Q: What does r²SCAN give for a Hg atom occupying an Au lattice site (Hg_Au) in tetragonal LaAuGa2Al4 (P4/mmm, no. 123) (25% Hg-doped)?
A: The DOS near EF (about ±0.4 eV) is 0.248 states/eV per atom.

Q: What does PBEsol give for the rhombohedral Fe3CoNi(11-20) surface (R3m, no. 160) (6.1 Å slab) (remark: not the ground state)?
A: The DOS near EF (about ±0.2 eV) is 1.019 states/eV per atom, the spin polarization P close to the Fermi level is -67.47 % and the maximum site-projected spin moment is 2.949 μB.

Q: What does r²SCAN give for the tetragonal CoPtCu2(100) surface (I4/mmm, no. 139) (3.6 Å slab)?
A: The E_surf is 1.84 J/m^2.

Task: estimate the HSE06 result for TiVO3 (R32) (remark: not the ground state).
Answer: DOS near EF (about ±0.4 eV) 0.015 states/eV per atom and maximum site-projected spin moment 1.895 μB

Q: What does PBEsol+U give for trigonal sodium hexafluorotitanate (Na2TiF6) (P-31m, no. 162)?
A: The atomic volume is 13.0 Å³ per atom.
When Na2TiF6 (P-3m1) is measured, the volume is 13.93 Å³/atom (diffraction).

Task: estimate the HSE06 result for a Ti atom occupying an Y lattice site (Ti_Y) (site 1 of 2) in rhombohedral Y3Sc4N7 (R-3m, no. 166) (on 1 of 9 sublattice sites) (remark: doubtful: it includes the strain energy of another functional's geometry).
Answer: substitutional energy 0.15 eV

Q: What does r²SCAN give for a neutral Te vacancy in MgPd7Te2 (I4/mmm) (30-atom cell)?
A: The DOS near EF (about ±0.4 eV) is 0.472 states/eV per atom.

Task: estimate the HSE06 result for the (10-10) surface of TiNb2C (P63/mmc) (8.0 Å film).
Answer: DOS near EF (about ±0.2 eV) 0.647 states/eV per atom

Task: estimate the PET-OMAD-S+D3(BJ) (machine-learned potential) result for orthorhombic hafnium oxide (HfO2) (Pmn2_1, no. 31).
Answer: atomic volume 10.8 Å³ per atom
Measurements on HfO2 (P21/c) find a volume of 11.53 Å³/atom (diffraction).

Task: estimate the r²SCAN result for tetragonal ScAg2Sb (P4/mmm, no. 123).
Answer: DOS near EF (about ±0.4 eV) 0.280 states/eV per atom

Task: estimate the r²SCAN result for a Ge atom occupying a Ga lattice site (Ge_Ga) in orthorhombic Mg2GaPN4 (Pmn2_1, no. 31) (on 1 of 4 sublattice sites).
Answer: unit-cell parameter a 6.276 Å, b-axis length 5.604 Å, lattice parameter c 5.045 Å, mean distance between the dopant and its 4 nearest neighbours 2.041 Å and change in average atomic volume 1.019 %

Q: What does PBEsol give for monoclinic Ba2MnB2O6 (C2/m, no. 12) (remark: not the ground state; doubtful: two programs disagree under PBEsol)?
A: The average electron effective mass is 1.95 m_0.

Task: estimate the HSE06 result for a neutral Mo-on-S antisite defect (Mo_S) (site 3 of 6) in trigonal TaMoS3Se (P3m1, no. 156) (36-atom supercell).
Answer: DOS near EF (about ±0.4 eV) 0.267 states/eV per atom

Task: estimate the LDA result for a neutral Ni-on-B antisite defect (Ni_B) in cubic dinickel boride (Ni2B) (Fm-3m, no. 225) (24-atom supercell).
Answer: DOS near EF (about ±0.4 eV) 0.563 states/eV per atom

Q: What does TM give for the hexagonal MoCr2(10-10) surface (P6_3/mmc, no. 194) (4.1 Å slab)?
A: The DOS near EF (about ±0.2 eV) is 1.413 states/eV per atom.

Q: What does vdW-DF3-opt2 give for a neutral Zr vacancy in Zr2MoCu (Fm-3m) (32-atom cell)?
A: The DOS near EF (about ±0.4 eV) is 0.762 states/eV per atom.